Calculated properties

Au₂Ga₂Sn (No. 194), (0001) slab, 19.1 Å film by HSE06 hybrid DFT → calculated band gap 0.00 eV
Rb₄ZrTiSb₄ (No. 23) by HSE06 hybrid DFT → calculated band gap 0.74 eV
Zr₄Sb₂AsP (No. 164), (112̄0) slab, 3.8 Å film by HSE06 hybrid DFT → calculated band gap 0.00 eV
SnSSe (No. 12), two-dimensional crystal, 2 layers by mTASK → calculated band gap 1.81 eV [expt.: SnSSe (alloy, P-3m1): band gap = 1.59 eV (nanostructure, diffuse reflectance)]
ZnCd₂Hg₄STe₆ (No. 8) by HSE06 hybrid DFT → calculated band gap 0.61 eV
Au₄Ag₂LiCd₂ (No. 8) by HSE06 hybrid DFT → calculated band gap 0.00 eV
MnV₂S₆ (No. 12), two-dimensional crystal, 2 layers by optPBE-vdW (remark: doubtful) → calculated band gap 0.00 eV
CsTiSeS2 (P-1) by HSEsol → calculated band gap 1.66 eV
Ca5Mg4Y (P4/mmm), (101) surface, 3.8 Å film by HSE06 hybrid DFT → calculated band gap 0.00 eV
RhGe₄ (No. 152), (101̄0) slab, 14.3 Å film by DFT (PBEsol) → calculated band gap 0.00 eV [expt.: bulk RhGe4 (hexagonal, P3121): band gap = 0 eV (a metal, no gap)]
Pb₃SeTe₂ (No. 59), (100) slab, 6.7 Å film by HSE06 hybrid DFT (remark: doubtful: the gap is so narrow that the bands may be crossed or inverted) → calculated band gap 0.13 eV
TaNbC₂ (No. 129), (100) slab, 7.9 Å film by r2SCAN+SOC → calculated band gap 0.00 eV
Hg₄TeSO₈ (No. 3) by rev-vdW-DF2 → calculated band gap 1.01 eV
K₃NbO₂S₂ (No. 42), (110) slab, 17.2 Å film by HISS → calculated band gap 4.26 eV
BaAl2Ga2O7 (P63/m) by TPSS → calculated band gap 4.32 eV
magnesium boron nitride (No. 176), (0001) slab, 4.5 Å film by r2SCAN+D4 → calculated band gap 2.38 eV